Computed values

compound, space group, system, experimental value, theory, remark, result
Cd3Mg5S4Se4, P3m1, -, -, DFT (r2SCAN), -, enthalpy of formation -1.3 eV per atom
UPdSb2, P4/nmm, -, -, hybrid DFT (HSE06), not the ground state, electronic DOS in a window of about ±0.2 eV centered on the Fermi energy 0.340 states/eV per atom; spin polarisation in the vicinity of the Fermi level -14.09 %; maximum atom-resolved spin moment 2.085 Bohr magnetons
RhGa2, P4/mmm, -, -, DFT (r2SCAN), -, enthalpy of formation -0.5 eV per atom
tetramanganese nitride (Mn4N), Pm-3m, -1.6% strain applied along the [111] axis, unstrained Mn4N (Pm-3m): volume 11.57 Å³/atom (diffraction), MACE-MPA-0 (machine-learned potential), -, cell volume per atom 10 A^3/atom